PBE+D3(BJ) gives a (110)-oriented HP3-S2Si surface (6.0 Å thin film) an ionization energy of 6.75 eV.

PBE gives gallium replacing silicon (site 6 of 7) in Ge5Si7 [P3m1, No. 156] (1-in-21 replacement) a substitution energy of 0.25 eV.

rev-vdW-DF2 gives Ge2SSe [P2_1/m, No. 11] a mean electron mass of 0.26 m_e.

PBE predicts that a neutral nitrogen interstitial in GaN (supercell of 36 atoms) has a net spin moment of the cell of 1 μB and a largest spin moment on one atom of 0.238 μB.

PBE predicts that antimony replacing selenium in Cd2SeTe [P-4m2, No. 115] (doped with 12.5% antimony) (remark: doubtful) has a net spin moment of the cell of 0.197 μB and a largest spin moment on one atom of 0.074 μB.

PBE+D3(BJ) predicts that chlorine replacing selenium (site 1 of 3) in Bi2Se3Te3Y2 [P1, No. 1] (1-in-9 replacement) (remark: doubtful) has a net spin moment of the cell of 0.333 μB and a largest spin moment on one atom of 0.036 μB.

PBE gives In6SbP3As2 [P3m1] a density of 5.013 g/cm³, a mean distance to the nearest neighbour of 2.627 Å, a lattice constant a of 4.343 Å, a lattice constant c of 21.36 Å, a mean distance from P to its 4 nearest neighbours of 2.619 Å and a mean distance from Sb to its 4 nearest neighbours of 2.794 Å.

LDA predicts that the (001) surface of PdNiSi2 [P21/m] (11.7 Å film) (remark: doubtful: the k-mesh, or the interpolation on it, may be too coarse) has a density of states within about 0.2 eV of the Fermi level of 0.406 states/eV per atom.

PET-MAD-S 1.6 (machine-learned potential) gives SnCSi22 [Amm2] a longitudinal speed of sound in a polycrystal of 7.926 km/s, a transverse speed of sound in a polycrystal of 4.675 km/s and an elastic Debye temperature of 571.9 K.

PBEsol gives a (100)-oriented CuS2Sb surface [Pmn2_1, No. 31] (3.9 Å thin film) a mean distance to the nearest neighbour of 2.345 Å, a distance between the film's outermost nuclei of 2.417 Å and a shortest distance between two atoms of 2.188 Å.

vdW-DF-C09 gives the (11-20) surface of MgGeN2 [P3m1] (6.4 Å film) an ionization energy of 4.93 eV.

In the lab, the (110) surface of GaSb (F-43m) shows an ionisation energy of 4.76 eV (single crystal, (110) face, photoelectric threshold). r2SCAN gives the (110) surface of zinc-blende GaSb [F-43m] (17.6 Å film) an ionization energy of 4.67 eV.

MACE-MPA-0 (machine-learned potential) predicts that CsRbAgInBr6 [F-43m] has a highest zone-centre vibration of the computed cell of 163.0 cm⁻¹.

PBE+D3(BJ) gives S3SeSnTi [P3m1, No. 156] (ε_biaxial = +1.6%, strain plane (0001)) a lattice constant a of 3.615 Å and a lattice constant c of 11.43 Å.

PBEsol predicts that the (110) surface of Cu [Fm-3m] (6.3 Å film) (remark: doubtful) has a density of states within about 0.2 eV of the Fermi level of 0.351 states/eV per atom.

PET-OMAD-S (machine-learned potential) gives CSi2Sn [Cm, No. 8] a volume of 17.4 Å³/atom.

Measurements on S2W (R3m) find an ionisation energy of 5.74 eV (film, 1 layer). rev-vdW-DF2 gives a 2D sheet of tungstenite (S2W) [P6_3/mmc, No. 194] (5-layer stack) an ionization energy of 5.38 eV.

SevenNet-0 (machine-learned potential) gives Ca2O5STi2 [Amm2, No. 38] a volume of 14.4 Å³/atom.

PET-MAD-S 1.6 (machine-learned potential) gives Li3AgAuF5 [Imm2] (remark: doubtful: the cell and its end members may not have kept one structure) an energy of mixing from Li3Ag2F5 and Li3Au2F5 in the Immm structure of 18.66 meV/atom.

r2SCAN gives a (11-20)-oriented C3GeSi3Sn surface [R3m, No. 160] (6.7 Å thin film) a computed band gap of 0.40 eV.

LDA predicts that the (001) surface of MnP-type NiSi [Pnma] (11.3 Å film) has a density of states within about 0.2 eV of the Fermi level of 0.362 states/eV per atom.

r²SCAN+D4 predicts that antimony replacing sulfur in Cu2STe [P4mm, No. 99] (doped with 6.25% antimony) has a density of states within about 0.4 eV of the Fermi level of 0.514 states/eV per atom.

PET-OMAD-S+D3(BJ) (machine-learned potential) gives a 2D sheet of Ga6SSe2Te3 (remark: doubtful: the cell and its end members may not have kept one structure) an energy of mixing from Ga2TeSe and Ga2TeS as such sheets of -1.932 meV/atom.

PBEsol predicts that a (11-20)-oriented MoN2Ti surface [P-6m2, No. 187] (7.2 Å thin film) has a work function of 4.09 eV.